Calculated properties

GGA-PBE gives ordered In₂S₂.₅Se₀.₅ in #5 (at a pressure of 2 GPa) a lattice parameter a of 11.56 Å, a b-axis length of 6.642 Å, a c of 7.126 Å, a ρ of 5.093 g/cm^3, an average nearest-neighbor distance of 2.570 Å and a minimum distance from S to its nearest neighbors of 2.549 Å.

GGA-PBEsol predicts that TiSi in #65 (uniaxial strain ε = -1% along [001]) has a lattice parameter a of 3.645 Å, a b-axis length of 4.115 Å, a c of 3.749 Å, a ρ of 4.487 g/cm^3, an average nearest-neighbor distance of 2.614 Å and a minimum distance from Ti to its nearest neighbors of 2.614 Å. In experiments on unstrained TiSi (Pnma), the density is 4.32 g/cm³ (X-ray).

PBE+D3(BJ) predicts that ordered WSe₁.₅Te₀.₅ in #156 has a lattice parameter a of 3.333 Å, a c of 26.05 Å, a ρ of 9.701 g/cm^3 and an average nearest-neighbor distance of 2.570 Å.

GGA-PBEsol predicts that CoAl₃ in #187 has a lattice parameter a of 2.800 Å, a c of 8.249 Å, a ρ of 4.149 g/cm^3 and an average nearest-neighbor distance of 2.507 Å.

GGA-PBE gives ScGa2AlN4 in P3m1 a lattice parameter a of 3.266 Å, a c of 10.56 Å, a ρ of 4.553 g/cm^3, an average nearest-neighbor distance of 1.964 Å, a minimum distance from N to its nearest neighbors of 1.890 Å and a longest N bond length in the first coordination shell of 2.149 Å.

PBE+D3(BJ) gives W3MoS7Se in P3m1 a lattice parameter a of 3.168 Å, a c of 24.41 Å, a ρ of 7.442 g/cm^3, an average nearest-neighbor distance of 2.417 Å, a minimum distance from W to its nearest neighbors of 2.403 Å and a longest W bond length in the first coordination shell of 2.522 Å.

rev-vdW-DF2 predicts that Ni2PAsSe6 in Cm (-2.4% biaxial strain in the (001) plane) has a lattice parameter a of 6.082 Å, a b-axis length of 10.53 Å, a c of 6.550 Å, a ρ of 5.706 g/cm^3, an average nearest-neighbor distance of 2.341 Å and a minimum distance from P to its nearest neighbors of 2.247 Å.

PBE+D3(BJ) gives WS₂ in #194 ((0001) biaxial strain, ε = -2.4%) a lattice parameter a of 3.077 Å, a c of 12.22 Å, a ρ of 8.215 g/cm^3, an average nearest-neighbor distance of 2.393 Å, a minimum distance from S to its nearest neighbors of 2.393 Å and a longest S bond length in the first coordination shell of 2.393 Å. In experiments on unstrained WS2 (2H, P63/mmc), a = 3.15, c = 12.27 Å. In experiments on unstrained WS2 (C7, P63/mmc), the density is 7.5 g/cm³.

DFT-LDA predicts that Hf₂Ru₂AsP in #174 has a lattice parameter a of 6.368 Å, a c of 7.673 Å, a ρ of 12.29 g/cm^3 and an average nearest-neighbor distance of 2.504 Å.

GGA-PBE gives Rb₂YAuCl₆ in #225 a lattice parameter a of 10.76 Å, a ρ of 3.575 g/cm^3 and an average nearest-neighbor distance of 2.877 Å.

GGA-PBE gives VAlO₃ in #161 (ferromagnetic configuration) a lattice parameter a of 4.947 Å, a c of 13.46 Å, a ρ of 4.396 g/cm^3 and an average nearest-neighbor distance of 1.900 Å.

GGA-PBEsol predicts that In₅AlN₆ in #8 has a lattice parameter a of 12.74 Å, a b-axis length of 3.456 Å, a c of 8.214 Å, a ρ of 6.508 g/cm^3, an average nearest-neighbor distance of 2.063 Å and a β (conventional cell) of 104.9 °.

r²SCAN predicts that Mo₅B₂Si in #140 ((001) biaxial strain, ε = -1.2%) has a lattice parameter a of 5.949 Å, a c of 11.22 Å, a ρ of 8.852 g/cm^3, an average nearest-neighbor distance of 2.270 Å, a minimum distance from B to its nearest neighbors of 1.986 Å and a longest B bond length in the first coordination shell of 2.392 Å. In the lab, unstrained Mo5B2Si (Cr5B3 type (D8l), I4/mcm) shows a = 6.01, c = 11.03 Å. In the lab, unstrained Mo5B2Si (T2, I4/mcm) shows a density of 8.81 g/cm³.

PBE+D3(BJ) predicts that LiInBr₂I₂ in #10 ((100) biaxial strain, ε = -1%) has a lattice parameter a of 6.672 Å, a b-axis length of 4.045 Å, a c of 6.789 Å, a ρ of 4.886 g/cm^3, an average nearest-neighbor distance of 2.759 Å and a minimum distance from I to its nearest neighbors of 2.913 Å.

GGA-PBE predicts that CuHgSBr in Pmma (+3% biaxial strain in the (100) plane) has a lattice parameter a of 9.718 Å, a b-axis length of 4.257 Å, a c of 9.924 Å, a ρ of 6.084 g/cm^3, an average nearest-neighbor distance of 2.432 Å and a minimum distance from Cu to its nearest neighbors of 2.315 Å. Experimentally, CuHgSBr (Pmma) has a = 10.009, b = 4.138, c = 9.184 Å (diffraction, on the paper's own axes). Experimentally, unstrained CuHgSBr (orthorhombic) has a density of 6.6 g/cm³ (298 K, calculated from X-ray cell).

GGA-PBE predicts that Zr₄Cr₃Mn₅ in #194 has a lattice parameter a of 5.041 Å and a c of 16.07 Å.